First-principles data

rev-vdW-DF2 predicts that ZnPbO2 [P4mm] has a V/N of 16.4 Å³/atom.
rev-vdW-DF2 predicts that Sn<sub>6</sub>S<sub>5</sub>Se [Amm2, #38] (-3% biaxial strain in the (001) plane) has a V/N of 23.6 Å³/atom.
GFN1-xTB (tight binding) gives GaAl2PAs2 [P3m1] (at 1 GPa) a V/N of 21.8 Å³/atom.
DFT-PBEsol gives the lanthanum yttrium oxide LaYO<sub>3</sub> [P3m1, #156] (-0.75% uniaxial strain along [0001]) a V/N of 14.6 Å³/atom.
PET-OMat-S (machine-learned potential) gives rock-salt TaC [Fm-3m] a V/N of 11.2 Å³/atom. When it is measured, the volume is 11.04 Å³/atom (diffraction).
DFT-PBEsol gives the zirconium aluminum carbide Zr<sub>5</sub>Al<sub>2</sub>C<sub>3</sub> [R-3m, #166] (-2.4% uniaxial strain along [0001]) a V/N of 16.0 Å³/atom.
SevenNet-l3i5 (machine-learned potential) gives intermetallic RuNi<sub>2</sub>Sn [Fm-3m, #225] a V/N of 13.8 Å³/atom.
MACE-MPA-0 (machine-learned potential) gives AlSi<sub>2</sub>S<sub>6</sub> [C222, #21] (remark: doubtful: it relaxed to a cell whose proportions differ from the given one's by over 8%) a V/N of 28.6 Å³/atom.